B7NSb6 [R3] by PET-OMat-S+D3(BJ) (machine-learned potential) → bulk modulus 118 GPa
KIrSe2 [R3m] by rev-vdW-DF2 → mean electron mass 0.34 electron masses
SrMn₂As₂ [P3̄m1, #164] by LDA (remark: not the ground state) → density of states within about 0.2 eV of the Fermi level 0.736 states/eV per atom, spin polarisation near the Fermi level 21.07 %, largest spin moment on one atom 1.834 μB [experimental value: SrMn2As2 (trigonal CaAl2Si2-type, P-3m1): ordered moment 3.6 μB (for Mn, neutron diffraction)]
InGa₂N₂As [P3m1, #156], (101̄0)-plane biaxial strain: +3.6% by r²SCAN → density of states within about 0.2 eV of the Fermi level 0.097 states/eV per atom, energy relative to the unstrained cell 25.82 meV/atom, mean in-plane stress, positive in tension 6.589 GPa
Sc₂InN [P6₃/mmc, #194] by r²SCAN → resistivity from phonons at 300 K (in the basal plane) 16.06 μΩ cm, resistivity from phonons at 300 K (along c) 79.25 μΩ cm, electron-phonon coupling constant λ 0.340, electrons' mean free path at 300 K 6.532 nm
KNa₂N₉ [C2/m, #12] by HSE → mean electron mass 1.14 electron masses
Ti₃Rh [Pm3̄n, #223], cell parameters taken from Ti₃Au by HISS → density of states within about 0.2 eV of the Fermi level 0.919 states/eV per atom
rock-salt MgTe by vdW-DF3-opt2 → volume 26 Å³ per atom [experimental value: MgTe (P63mc): volume 33.00 Å³/atom (diffraction)]
MgZr₂Rh [P4mm, #99], uniaxial strain ε = +1% along [110] by r²SCAN (remark: without LO-TO splitting) → top optical phonon 284 cm⁻¹
YScCu₄ [C2/m, #12] by GGA-PBEsol → mean distance from the Cu site to its 10 nearest neighbours 2.765 Å
ordered Mg₀.₄Cd₀.₆Se [R3m, #160] by rVV10 → calculated smallest direct gap 0.861 eV
MgZn₃Si₄As₈ [P1, #1] by r²SCAN → mean distance from Zn to its 4 nearest neighbours 2.470 Å